trigonal Al₃BiInP₃ in No. 156, at a pressure of 1.5 GPa by GGA-PBEsol -> DOS within ~0.2 eV of E_F 0.118 states/eV per atom
orthorhombic AlAsGaN in No. 17, +2% (010) biaxial strain, out-of-plane dimension fixed by DFT-LDA (remark: doubtful: the average over energy may be far from the value at the Fermi level itself, and can even change the other way) -> DOS within ~0.2 eV of E_F 0.173 states/eV per atom
orthorhombic ordered Sn₀.₅Ge₀.₂Si₀.₃ in No. 44, biaxially strained by -1.6% in the (100) plane by DFT-LDA -> average volume per atom 26.6 Å^3/atom
AgAlO2 in Pna21 by HSE -> a 5.450 angstrom, unit cell dimension b 6.975 angstrom, cell parameter along the c axis 5.406 angstrom, theoretical density 5.393 g/cm³, ⟨d_NN⟩ 1.910 angstrom [measured: a = 5.431, b = 6.98, c = 5.375 Å (diffraction, on the paper's own axes)]
cubic FeSbV in No. 216, at a pressure of 2.5 GPa by r²SCAN -> a 5.725 angstrom, theoretical density 8.088 g/cm³, ⟨d_NN⟩ 2.479 angstrom, avg. NN distance at the Fe site (8 neighbors) 2.479 angstrom [measured: FeSbV (F-43m) at ambient pressure: a = 5.826 Å (polycrystal, 300 K, powder XRD)]
tetragonal AgGa₂LiTe₄ in No. 82, uniaxial strain ε = +2.4% along [110] by HSE -> average volume per atom 30.7 Å^3/atom
cubic Ta₂TiW in No. 225, constrained to the Ta₂WRu lattice by rSCAN -> computed band gap E_g 0.00 eV
Ba2AuAs in Fm-3m by r²SCAN -> theoretical density 7.149 g/cm³, ⟨d_NN⟩ 3.455 angstrom, a 7.978 angstrom, avg. NN distance at the As site (8 neighbors) 3.455 angstrom